When PtSeTe in C2/m is calculated with BEEF-vdW, the volume is 25.4 Å³/atom.
We ran AM05 on tetragonal WO₃ in P4/nmm (-3.6% equibiaxial strain in (100)) (remark: doubtful: the cell's symmetry or starting geometry may have kept it from a lower structure) and found that its volume is 13.5 Å³/atom. In the lab, unstrained WO3 (P4/nmm) shows a volume of 13.83 Å³/atom (diffraction).
When RbAuSe₂ in P4/mbm is calculated with WC, the volume is 28.4 Å³/atom.
When LiMgH₃ in R3c is calculated with vdW-DF2, the formation energy is -0.44 eV/atom.
We ran PET-OMAD-S (machine-learned potential) on CaAu4Sb2 in R-3m and found that its shear modulus (Hill average) is 5.83 GPa, its Young's modulus (Hill average) is 16.99 GPa, its elastic constant C11 is 103.8 GPa, its elastic constant C12 is 85.16 GPa, its elastic constant C13 is 36.89 GPa and its elastic constant C33 is 81.71 GPa.
When Sr6SiGeO2 in Imm2 (at 1.5 GPa) is calculated with r2SCAN, the lowest optical phonon at the zone centre (negative if imaginary) is 10.34 cm⁻¹.
When Mg2La2Cu2Si3Ge in C2 is calculated with HSE06, the calculated band gap is 0.00 eV.
When monoclinic As₂Se₃ (ε_[001] = -3%, uniaxial) is calculated with DSH, the calculated smallest direct gap is 2.453 eV. As measured, unstrained As2Se3 (phase not stated) has a smallest direct gap of 2.2 eV (single crystal, optical absorption and photoconduction).